| Crystal | Symmetry | Case | Functional | Remark | Result | observed |
|---|---|---|---|---|---|---|
| CaCuC | C2/m, No. 12 | nonmagnetic calculation | r2SCAN+rVV10 | - | ρ_calc 4.03 g/cc; energy of cohesion 4.72 eV per atom; density of states at the Fermi level 0.262 per eV per atom | - |
| LaAuSb2 | P4/nmm, No. 129 | (111) face | r2SCAN+rVV10 | - | work function Φ 4.08 eV | - |
| GaAlWO6 | P312 | (0001) surface | band alignment in G0W0 (on r2SCAN's bands) | - | IP (G0W0) 9.90 eV; EA (G0W0, most stable surface) 6.12 eV | - |
| antiperovskite La3SnC | - | - | DFT (r2SCAN) | - | E_f -0.62 eV per atom | - |
| Pt3CuB | P3m1, No. 156 | (0001) face | DFT (r2SCAN) | - | surface energy σ 1.48 J m⁻² | - |
| ZnNiF6 | R-3 | (01-12) surface | DD-RSH-CAM, with the vacuum from r2SCAN+rVV10 | - | DD-RSH-CAM ionization potential 13.50 eV; EA (DD-RSH-CAM) 7.24 eV | - |
| ZnO, doped with 10^15.5 cm⁻³ Na, grown at 750 °C with anion share 1 and 10^0 bar of hydrogen, annealed at 750 °C | - | - | Our DFT code (r2SCAN) | hydrogen from H2 or its compound with the anion, whichever gives it the lower chemical potential | E_F at 300 K 0.271 eV; supersaturation Δμ -1.44 eV | - |
| NaF | Pm-3m | - | DFT (r2SCAN) | - | net magnetic moment μ 0.00 μB per atom | - |
| Ca3Au2Si2 | Imm2 | - | DFT (r2SCAN) | - | E_f -0.68 eV per atom | - |
| H\|Ge1Si1\|Cl at −3% strain with 6×10¹² holes per cm² | - | - | Our DFT code (LDA, rigid bands) | - | band gap change due to the Stark effect 37 meV | - |
| Ca2MgO2Br2 | P2_1/m, No. 11 | - | r2SCAN+rVV10 | - | average volume per atom 22.5 Å³ per atom | - |
| CsCl-type OsSi | - | - | DFT (PBE) | - | net magnetic moment μ 0.00 μB per atom | - |
| Ba2(O2)Cl2 | C2/m, No. 12 | - | TASK | - | calculated E_g 4.82 eV | - |
| ThO | Fm-3m, No. 225 | (331) face | r2SCAN+rVV10 | - | surface energy σ 1.58 J m⁻² | - |
| ZnTe containing 10^16.75 P atoms/cm³, grown at 1000 °C and anion richness 0.2 (0 = anion-poor, 1 = anion-rich) | - | - | Our DFT code (r2SCAN) | in holes, at the solubility limit | log10 doping limit (cm⁻³) 20.45 | - |
| LaMo2Si2C | P4/mmm, No. 123 | interstitial H atom | DFT (r2SCAN) | - | single-atom hydrogen binding energy in the host -0.34 eV; volume change on inserting one H atom 1.6 Å^3; change in the cell's net magnetic moment due to a single hydrogen interstitial 0.00 μB | - |
| Na2O | Fm-3m | - | derived from our DFT code (HSE06), and from the study of self-trapping (r2SCAN, with the carrier's self-interaction removed) | - | calculated bandgap minus the depth of the self-trapped hole (STH) level 2.29 eV | - |
| α-CaH2 | - | - | r2SCAN+rVV10 | - | average volume per atom 11.7 Å³ per atom | volume 11.98 Å³/atom (diffraction) |
| ThIr2Al3 | P6/mmm, No. 191 | - | DFT (r2SCAN) | - | ρ_calc 10.88 g/cc; formation energy with respect to competing phases 96 meV per atom; energy of cohesion 6.05 eV per atom; density of states at the Fermi level 0.72 per eV per atom | - |
| TlSnF3 | R-3, No. 148 | - | optB86b-vdW | - | net magnetic moment μ 0.00 μB per atom | - |
| Bi2O2Se | I4/mmm, No. 139 | (101) face | r2SCAN+rVV10 | - | valence band maximum below the vacuum level 4.68 eV | Bi2O2Se (I4/mmm): ionisation energy 5.1 eV (n-type, valence band level) |
| CuInSe2, doped with 10^17.2 cm⁻³ Zn, grown at 850 °C with anion share 1 and copper share 1 | - | - | VASP (PBEsol with hybrid band edges) | in holes, at the solubility limit | log10 doping limit (cm⁻³) 15.11 | - |
| h-BN | P63/mmc | - | DD-r2SCANH | - | calculated E_g 6.73 eV | band gap 5.9 eV (hexagonal) |
| phosphorus-doped ZnTe containing 11 mol% ZnSe, with a dopant concentration of 10^17.62 cm⁻³, grown at 1000 °C and anion share 0.31 | - | - | VASP (PBEsol) | - | log₁₀ of the hole density in cm⁻³ 18.41; acceptor ionization energy 0.0515 eV; log10 of the solubility limit in cm⁻³ 20.19; supersaturation Δμ -1.05 eV | - |